Calculated properties

alpha-quartz germanium(IV) oxide, -0.75% uniaxial strain along [1-100]; PET-MAD-S 1.6 (machine-learned potential); mean atomic volume: 14 Å3/atom; vs expt.: unstrained GeO2 (P3221): volume = 13.53 Å³/atom (diffraction)